{"formula": "VWO5", "sg": "Amm2", "xc": "HISS", "net spin moment [μB/atom]": 0.14}
{"formula": "CaMn2As2", "sg": "P-3m1", "xc": "PBEsol", "remark": "not the ground state", "net spin moment [μB/atom]": 0.87}
{"formula": "GdSnN", "sg": "P4/nmm", "case": "at 1 GPa", "xc": "PBEsol", "net spin moment [μB/atom]": 2.20}
{"formula": "VZrBr6", "sg": "P-31m", "xc": "optPBE-vdW", "net spin moment [μB/atom]": 0.00}
{"formula": "CrAuO2", "sg": "P63/mmc", "xc": "HISS", "remark": "not the ground state", "net spin moment [μB/atom]": 0.75}
{"formula": "1T-VSe2", "case": "+2% uniaxial strain along [0001], other dimensions held", "xc": "rVV10", "net spin moment [μB/atom]": 0.26}
{"formula": "MnNa2O2", "sg": "P-3m1", "xc": "LDA", "net spin moment [μB/atom]": 0.83}
{"formula": "L12 Pt3Cr", "sg": "Pm-3m", "case": "+1.5% biaxial strain in the (110) plane", "lab value": "Pt3Cr (Pm-3m): net moment = 0.63 μB/atom (from the magnetisation, on an annealed alloy)", "xc": "v2-sregTM", "net spin moment [μB/atom]": 0.70}
{"formula": "CoNiS2", "sg": "P-4m2", "xc": "SOGGA", "remark": "not the ground state", "net spin moment [μB/atom]": 0.33}
{"formula": "VF2Cl2", "sg": "P2/c", "case": "at 4.5 GPa", "xc": "optB86b-vdW", "net spin moment [μB/atom]": 0.20}
{"formula": "AlTiO3", "sg": "R-3", "xc": "HSE06", "net spin moment [μB/atom]": 0.20}
{"formula": "Fe2MgO3", "sg": "Immm", "xc": "LDA", "net spin moment [μB/atom]": 1.33}
{"formula": "FeB", "sg": "Cmcm", "lab value": "FeB (Pnma): saturation moment per atom = 0.56 μB (extrapolated to 0 K)", "xc": "LDA", "net spin moment [μB/atom]": 0.68}
{"formula": "RuNiPt2", "sg": "Fm-3m", "case": "on the lattice of RuNiAl2", "xc": "LDA (VWN)", "net spin moment [μB/atom]": 0.32}
{"formula": "full-Heusler InCo2Cr", "case": "on the lattice of TiCo2In", "lab value": "unstrained InCo2Cr (Heusler, Fm-3m): saturation moment per atom = 0.275 μB", "xc": "LDA", "net spin moment [μB/atom]": 0.78}
{"formula": "FeIr4", "sg": "R-3m", "xc": "AM05", "net spin moment [μB/atom]": 0.52}
{"formula": "CuAcTeO6", "sg": "P312", "case": "+2.4% shear strain between [11-20] and [0001]", "xc": "HSE06", "net spin moment [μB/atom]": 0.22}
{"formula": "MnFe2Ga", "sg": "Fm-3m", "case": "on the lattice of MnFe2Si", "xc": "WC", "net spin moment [μB/atom]": 0.52}
{"formula": "Pd3Fe2Mn", "sg": "P4/mmm", "xc": "r2SCAN", "remark": "not the ground state", "net spin moment [μB/atom]": 1.93}
{"formula": "RbFeSe2", "sg": "C2/c", "case": "+1.6% biaxial strain in the (010) plane", "xc": "PBEsol+SOC", "net spin moment [μB/atom]": 0.00}
{"formula": "NiPd2Ta", "sg": "P4/mmm", "xc": "vdW-DF2", "net spin moment [μB/atom]": 0.17}
{"formula": "PtReHfSe6", "sg": "P3m1", "xc": "r²SCAN+rVV10+SOC", "net spin moment [μB/atom]": 0.27}
{"formula": "L10 MnPt", "case": "+2.25% biaxial strain in the (110) plane", "xc": "WC", "net spin moment [μB/atom]": 0.00}
{"formula": "Ag2Ti", "sg": "Cmcm", "xc": "OFR2", "remark": "not the ground state", "net spin moment [μB/atom]": 0.22}